DFT results

Compound  Symmetry  System  Functional  Result  measured
rhombohedral AcAlF$_6$  R$\bar{3}$m  gap: HSE06, wavelength: 150, thickness: 500  r2SCAN+rVV10 with independent particles and HSE06's gap  electronic contribution to the relative permittivity at the independent-particle level 2.34  -
As2Te  P2/c  -  r2SCAN+D4  calculated isolated monolayer bandgap 1.48 eV  -
monoclinic HgAl$_2$PoTe$_3$  Cm  -  r2SCAN+rVV10  cell volume per atom 32.8 Å3/atom  -
Na3Al3Sb4  I-43d  -  r2SCAN+rVV10  enthalpy of formation -0.25 eV atom⁻¹  -
monoclinic La2CrRuO6  P21/c  -  a test of r2SCAN's magnetic order (no splitting calculated)  average altermagnetic splitting ⟨ΔE⟩ from HSE06 0.000 eV  -
rhombohedral Li$_5$AlSi  R3m  -  PBE  magnetic moment 0.00 μ_B/atom  -
tetragonal Fe$_6$RhAs  I4/mmm  -  r²SCAN  ρ$_{calc}$ 8.36 g/cm^3; energy relative to competing phases 110 meV/atom; atomisation energy per atom 4.58 eV atom⁻¹; density of states at the Fermi level 0.43 per eV per atom  -
tetragonal Na$_2$PtH$_4$  I4/mmm  -  r²SCAN  cell volume per atom 12.9 Å3/atom  volume = 13.49 Å³/atom (diffraction)